- ordered Zr2Ge0.5Si0.5 in No. 97: PET-OMat-S (machine-learned potential) formation energy from the elements -0.76 eV/atom
- Ti3Mo3Au2 intermetallic in No. 155: MS-PBEl D(E) averaged from about 0.2 eV below to about 0.2 eV above EF 0.973 states/eV per atom
- Mg2Y2Ag3Au intermetallic in No. 107: PET-OMAD-S (machine-learned potential) volume per atom 20.3 A^3/atom
- BSiPN4 in No. 146: DFT-PBEsol static relative permittivity 6.8
- CdZn2Se3 in Imm2, at 4 GPa: DFT-r2SCAN computed energy gap 1.65 eV
- ordered Mg0.5Cd0.25Zn0.25O in No. 115, +3% biaxial strain in the (001) plane: rMS-RPBEl volume per atom 13.5 A^3/atom
- Ti2SnO6 in P-31m: DFT-r2SCAN volume per atom 10.8 A^3/atom
- CsScTe2 (cesium scandium telluride) in No. 166: DFT-r2SCAN theoretical density 4.939 g/cm³, mean nearest-neighbour (NN) spacing 3.181 Å, cell parameter a 4.360 Å, lattice parameter c 26.53 Å, average distance from the Cs site to its 6 nearest neighbors 3.785 Å
- CaAu3Ga2 intermetallic in No. 65: DFT-r2SCAN volume per atom 19.4 A^3/atom
- Si6MoWCo4 in I4/mmm: PET-OMat-S (machine-learned potential) formation energy from the elements -0.24 eV/atom
- rock-salt scandium mononitride, +1.5% biaxial strain in the (110) plane: LAK volume per atom 12.0 A^3/atom [experiment: unstrained ScN (Fm-3m): volume 11.46 Å³/atom (diffraction)]
- CsMg2Cd2P3 (cesium magnesium cadmium phosphide) in No. 99: DFT-r2SCAN (remark: without LO-TO splitting) highest phonon wavenumber at q = 0 (without LO–TO splitting) 355 1/cm